Task: estimate the PBEsol result for Rb2ScO6Cl in Fm-3m.
Answer: atomic volume 11.7 Å³ per atom

Task: estimate the HSE06 result for Ta6O in #12 ((001)-plane biaxial strain: -1.2%).
Answer: computed bandgap 0.00 eV

Task: estimate the r2SCAN result for Y3Ru2Ni in #123.
Answer: length of lattice vector a 3.403 angstrom, lattice parameter c 10.05 angstrom, ρ_calc 7.527 g/cm³, mean NN distance 2.915 angstrom, minimum distance from Y to its nearest neighbors 2.898 angstrom and longest Y–X distance (X = first-shell neighbor) 2.966 angstrom

Q: What does PBEsol give for Ti2Ga in #194?
A: The elastic tensor component C33 is 239.5 GPa, the elastic tensor component C44 is 70.81 GPa, the Poisson's ratio (Voigt–Reuss–Hill average) is 0.275, the polycrystalline longitudinal sound velocity is 6.158 km/s, the transverse sound velocity vt of the polycrystalline aggregate is 3.429 km/s and the elastic-constant Debye temperature TD is 455.5 K.

Q: What does PET-OMAD-S (machine-learned potential) give for Cd4SSe2Te in C2/m?
A: The atomic volume is 22.9 Å³ per atom.

Q: What does LDA give for MgBr2 in #166?
A: The lowest zone-centre optic mode frequency (negative when imaginary) is 96.85 cm⁻¹.

Q: What does HSE06 give for Li4Br2IClF4 in #38?
A: The computed bandgap is 2.11 eV.

Task: estimate the r2SCAN result for BaCu2O2 in I41/amd (+4.5% shear strain between [100] and [001]).
Answer: lowest zone-centre optic mode frequency (negative when imaginary) 49.73 cm⁻¹

Q: What does PET-OMAD-S (machine-learned potential) give for Mg2Hg4STe5 in P3m1?
A: The atomic volume is 32.5 Å³ per atom.

Q: What does N12 give for V2In in I4/mmm?
A: The density of states within about 0.2 eV of the Fermi energy is 0.732 states/eV per atom and the ⟨vF⟩ is 3.376 10⁵ m/s.

Task: estimate the LDA result for Sn5Ge2Si3 in #160.
Answer: atomic volume 26.4 Å³ per atom

Q: What does LDA give for Sn2PbSiO8 in #65?
A: The average electron effective mass is 0.19 m0.

Q: What does LDA give for Rb2NbSeCl5 in #107 (remark: doubtful)?
A: The average electron effective mass is 1.80 m0.

Q: What does PBEsol give for NbNi2Cu in #139?
A: The density of states within about 0.2 eV of the Fermi energy is 0.867 states/eV per atom, the ⟨vF⟩ is 1.940 10⁵ m/s, the isotropic shear modulus μ (Hill approximation) is 70.94 GPa, the Hill Young's modulus EH is 191.8 GPa, the elastic tensor component C11 is 265.8 GPa and the elastic tensor component C12 is 192.3 GPa.

Task: estimate the r2SCAN result for In2SnPb in #119 (uniaxial strain ε = -1% along [010]) (remark: doubtful).
Answer: ⟨vF⟩ 10.05 10⁵ m/s

Q: What does HISS give for NbWB2 in #26?
A: The atomic volume is 10.6 Å³ per atom.

Q: What does optB88-vdW give for half-Heusler CuMgBi?
A: The lowest zone-centre optic mode frequency (negative when imaginary) is 134.0 cm⁻¹.

Task: estimate the r2SCAN result for Ag2TaNb5O16 in #1.
Answer: average electron effective mass 1.69 m0

Task: estimate the EAM (force field) result for TiAl2 in Cmmm (+4.5% shear strain between [100] and [001]).
Answer: lowest zone-centre optic mode frequency (negative when imaginary) 199.7 cm⁻¹

Task: estimate the MACE-MPA-0 (machine-learned potential) result for Ir2CoNi in #12 (uniaxially strained by +1.5% along [100], zero transverse strain) (remark: without LO-TO splitting).
Answer: highest-frequency Γ mode without LO–TO splitting 212 cm⁻¹

Q: What does GFN1-xTB (tight binding) give for Ga3AlP3Sb in Cm (remark: without LO-TO splitting)?
A: The highest-frequency Γ mode without LO–TO splitting is 371 cm⁻¹.

Q: What does r2SCAN+rVV10 give for Y3NiLi2Al3 in P-62m?
A: The atomic volume is 20.0 Å³ per atom.

Q: What does r2SCAN give for RuPtP in #216?
A: The electron-phonon resistivity at 300 K is 4.8 μΩ cm.

Task: estimate the PET-OMat-S (machine-learned potential) result for LiTaPtHg in #216.
Answer: atomic volume 16.3 Å³ per atom

Task: estimate the PET-OMat-S+D3(BJ) (machine-learned potential) result for SbS2 in #5 (remark: without LO-TO splitting).
Answer: highest-frequency Γ mode without LO–TO splitting 467 cm⁻¹

Q: What does LDA give for Hf2NbC3 in #164?
A: The ΔEf is -0.90 eV atom⁻¹.

Q: What does HISS+SOC give for Cu2CdSnS2Se2 in Fmm2?
A: The average electron effective mass is 0.15 m0.

Q: What does PET-OMAD-S (machine-learned potential) give for CaMgSi in #129?
A: The atomic volume is 22.7 Å³ per atom.
Measurements on CaMgSi (Pnma) find a volume of 22.68 Å³/atom (100 K, diffraction).

Q: What does HSE06 give for PtPdAgIn in Pmmm?
A: The ΔEf is -0.49 eV atom⁻¹.

Q: What does PBEsol give for MgCd2O3 in #164 ((0001)-plane biaxial strain: -0.75%)?
A: The lowest zone-centre optic mode frequency (negative when imaginary) is 95.07 cm⁻¹, the mean phonon thermal conductivity κph at a temperature of 300 K is 5.953 W/m-K, the lattice contribution to the thermal conductivity normal to the c axis at room temperature is 6.205 W/m-K, the κL,c(300 K) is 5.448 W/m-K and the isotopically pure lattice thermal conductivity κ_pure at room temperature, averaged over x, y and z is 6.051 W/m-K.

Task: estimate the PBEsol+DMFT result for NbIr4 in #87.
Answer: largest persistent d-electron local moment in the paramagnet 0.058 μB, max. instantaneous d moment 1.693 μB and quasiparticle mass renormalisation 1.017

Task: estimate the HSE06 result for In2AlNSb2 in I-4m2.
Answer: ΔEf 0.13 eV atom⁻¹